Simulation summary

tetragonal In<sub>5</sub>YLa<sub>4</sub> (101) surface (P4/mmm, #123), 11.2 Å film
functional: r2SCAN+SOC
work function: 3.23 eV

monoclinic Zr<sub>8</sub>C<sub>3</sub>N<sub>2</sub> (110) surface (C2/m, #12), 11.1 Å film
functional: DFT-PBEsol
work function: 3.23 eV

tetragonal Ga<sub>3</sub>Re (100) surface (P4<sub>2</sub>/mnm, #136), 12.9 Å film
functional: DFT-r2SCAN
work function: 4.42 eV

tetragonal MoW<sub>5</sub> (101) surface (P4/mmm, #123), 12.0 Å film
functional: MS0
work function: 4.05 eV

cubic InZnAgPd (110) surface (F-43m, #216), 4.5 Å film
functional: DFT-PBEsol
work function: 4.30 eV

Mg<sub>2</sub>SeI<sub>2</sub>, point defect P<sub>Se</sub> in a sheet, 1 in 9
functional: DFT-PBEsol
work function: 6.02 eV

tetragonal NbZr<sub>4</sub>N<sub>4</sub> (100) surface (I4/m, #87), 3.5 Å film
functional: HSEsol
work function: 2.75 eV

orthorhombic RhTaP (010) surface (Pnma, #62), 5.6 Å film
functional: r2SCAN+SOC
work function: 4.61 eV

orthorhombic Al<sub>6</sub>NiFe<sub>5</sub> (010) surface (Cmmm, #65), 6.0 Å film
functional: HISS
remark: doubtful
work function: 4.56 eV

NiYb (Pnma), (010) surface, 11.7 Å film
functional: DFT-HSE06
remark: doubtful
work function: 3.15 eV

rhombohedral W<sub>2</sub>Ta<sub>5</sub> (0001) surface (R-3m, #166), 6.5 Å film
functional: DFT-HSE06
work function: 3.65 eV

AgPdF<sub>4</sub>, (100) slab, about 11 Å thick ({110} on the underlying tetragonal axes), with Cl for the outermost F
functional: DFT-HSE06
work function: 6.23 eV

trigonal Cu<sub>3</sub>NiSr<sub>2</sub>Si<sub>2</sub> (11-20) surface (P3m1, #156), 4.1 Å film
functional: WC
work function: 2.90 eV

tetragonal Ir<sub>2</sub>Nb (001) surface (I4<sub>1</sub>/amd, #141), 6.0 Å film
functional: DFT-PBEsol
work function: 4.97 eV

4Hb-tantalum(IV) sulfide (P6<sub>3</sub>/mmc, #194), 2D sheet, 1 layer
functional: rMS-RPBEl
work function: 4.95 eV
measured: TaS2 (P-3m1): work function = 5.2 eV

hexagonal Al<sub>6</sub>Ga<sub>2</sub>Co (10-10) surface (P-62m, #189), 11.8 Å film
functional: HSE03
work function: 4.26 eV